When epsilon-Ti$_{2}$N (-3% axial strain in the [100] direction) is calculated with GGA-PBE, the DOS near E$_{F}$ (about ±0.2 eV) is 0.491 states/eV per atom, the E(ε) − E(0) is 6.575 meV atom⁻¹ and the tension-positive uniaxial stress is -5.775 GPa. In the lab, Na4FeO3 (Cc) shows a volume of 14.99 Å³/atom (diffraction). When Na$_{4}$FeO$_{3}$ (Cc) is calculated with PET-OMat-S (machine-learned potential), the mean atomic volume is 15.5 Å³ per atom. When FePtNi6 (P4/mmm) (+3.6% shear strain between [110] and [001]) is calculated with PET-OMat-S (machine-learned potential), the E(ε) − E(0) is 5.617 meV atom⁻¹ and the shearing stress is 4.338 GPa. We ran GGA-PBE on YInSc2Al2N6 (C2) (-0.8% uniaxial strain along [010]) and found that its E(ε) − E(0) is 0.806 meV atom⁻¹ and its tension-positive uniaxial stress is -2.573 GPa. We ran PET-OMAD-S (machine-learned potential) on In (I$\bar{4}$3d) (-1% equibiaxial strain in (001)) and found that its E(ε) − E(0) is 0.532 meV atom⁻¹ and its mean biaxial stress (tension positive) is -0.438 GPa. We ran GGA-PBE on K$_{2}$NaCl$_{3}$ (P$\bar{3}$m1) (-0.75% equibiaxial strain in (0001)) and found that its mean atomic volume is 28.6 Å³ per atom. When K2Ca2AsP (P4mm) is calculated with GGA-PBE, the mean atomic volume is 32.9 Å³ per atom. When SiPI (Ima2) is calculated with PET-MAD-S 1.6+D3(BJ) (machine-learned potential) (remark: doubtful: it relaxed to a cell whose proportions differ from the given one's by over 8%), the mean atomic volume is 30.4 Å³ per atom.